First-principles data

When PbCd₃S₄ (Pm) is calculated with DFT (r2SCAN), the volume per atom is 27.2 Å³ per atom.
We ran DFT (PBEsol) on Pt₂CuAl (P2/m) and found that its volume per atom is 14.0 Å³ per atom.
When VIr (Pm-3m) is calculated with DFT (PBEsol), the volume per atom is 13.7 Å³ per atom. Measurements on VIr (P4/mmm) find a volume of 13.79 Å³/atom (diffraction).
We ran optB88-vdW on palladium monogermanide (PdGe) (P6₃/mmc) and found that its volume per atom is 17.8 Å³ per atom. When PdGe (Pnma) is measured, the volume is 15.75 Å³/atom (diffraction).
We ran HSEsol+SOC on Sc3Zn4Si2 (P-62m) and found that its volume per atom is 16.2 Å³ per atom.
We ran PET-OMat-S (machine-learned potential) on Y₅CoPd₄ (P4/mmm) and found that its volume per atom is 21.2 Å³ per atom.
When Cs2PdHgBr6 (I4/mmm) (-1% uniaxial strain along [100]) is calculated with hybrid DFT (HSE06), the volume per atom is 36.5 Å³ per atom.
We ran MACE-MPA-0 (machine-learned potential) on HfCu2Zn (P4/mmm) and found that its volume per atom is 15.1 Å³ per atom.
We ran PET-OMat-S (machine-learned potential) on Ti₃Sn (Pm-3m) (+1.2% (110) biaxial strain) and found that its volume per atom is 18.3 Å³ per atom.
When Mo₅C₃ (I4/mcm) (under 4 GPa) is calculated with DFT (PBEsol), the volume per atom is 11.1 Å³ per atom.
When lanthanum oxybromide (LaOBr) (P4/nmm) is calculated with vdW-DF-cx, the volume per atom is 20.8 Å³ per atom. When LaOBr (P4/nmm) is measured, the volume is 21.31 Å³/atom (diffraction).
We ran r2SCAN+D3(BJ) on C12H8N2O4 (P-1) and found that its volume per atom is 9.2 Å³ per atom. As measured, it has a volume of 9.78 Å³/atom (298 K, diffraction).
We ran PET-MAD-S 1.6 (machine-learned potential) on Mg₂Cd₂HgTe₅ (Cm) (+1% (001) biaxial strain) and found that its volume per atom is 34.9 Å³ per atom.
When tetraphosphorus nonasulfide (P₄S₉) (P2₁/c) is calculated with PET-OMAD-S+D3(BJ) (machine-learned potential), the volume per atom is 22.0 Å³ per atom. Experimentally, it has a volume of 25.03 Å³/atom (diffraction).
When BaMgAgGa (R3m) (under 1.5 GPa) is calculated with CHGNet 0.3.0 (machine-learned potential), the volume per atom is 27.1 Å³ per atom.
When PdCuIn₂Bi₄ (P3m1) is calculated with PET-OMat-S (machine-learned potential), the volume per atom is 27.6 Å³ per atom.
When LaCoSn₆ (P4/mmm) is calculated with r2SCAN+rVV10, the volume per atom is 25.9 Å³ per atom.
We ran DFT (PBEsol) on hexagonal Ni₃In (under 12 GPa) and found that its volume per atom is 11.8 Å³ per atom.
We ran DFT (r2SCAN) on Cu₂CdGeSe₂Te₂ (P1) (P1 ordering, 67% unlike pairs) and found that its volume per atom is 25.9 Å³ per atom.
We ran DFT (PBEsol) on ordered Ag₂Te₀.₅S₂.₅ (I4/m) (under 2.5 GPa) and found that its volume per atom is 18.0 Å³ per atom.
We ran DFT (PBEsol) on YTiPt2 (P4/mmm) and found that its volume per atom is 17.9 Å³ per atom.
We ran MACE-MPA-0+D3(BJ) (machine-learned potential) on Sr₃LaRuZnO₈ (Amm2) and found that its volume per atom is 13.9 Å³ per atom.
We ran PET-MAD-S 1.6 (machine-learned potential) on CuCdGe2As4 (I-4) (-1.2% biaxial strain in the (001) plane) and found that its volume per atom is 23.0 Å³ per atom.
When Cd₂Pb₂SeTe₃ (Amm2) is calculated with SOGGA, the volume per atom is 37.8 Å³ per atom.
When Ag₂TlFeS₄ (I-4) is calculated with DFT (PBEsol), the volume per atom is 22.2 Å³ per atom.
When CoNi₂In₃ (P-3m1) is calculated with DFT (PBEsol), the volume per atom is 14.8 Å³ per atom.
When InGa₃Al₄N₈ (P3m1) is calculated with PET-MAD-S 1.6 (machine-learned potential), the volume per atom is 11.4 Å³ per atom.
We ran r2SCAN+rVV10 on Ga₂Hf₂O₇ (C2/m) and found that its volume per atom is 12.2 Å³ per atom.
We ran SevenNet-l3i5 (machine-learned potential) on ErZn₅ (P6/mmm) and found that its volume per atom is 17.0 Å³ per atom. Measurements on ErZn5 (P6/mmm) find a volume of 17.54 Å³/atom (diffraction).
When ordered SnS₀.₂Te₀.₈ (R-3m) (under 4 GPa) is calculated with PET-OMat-S (machine-learned potential), the volume per atom is 28.7 Å³ per atom.
We ran DFT (r2SCAN) on PdAu4 (Immm) and found that its volume per atom is 17.0 Å³ per atom.
We ran hybrid DFT (HSE06) on BaSrYSbO6 (I-4) and found that its volume per atom is 14.5 Å³ per atom.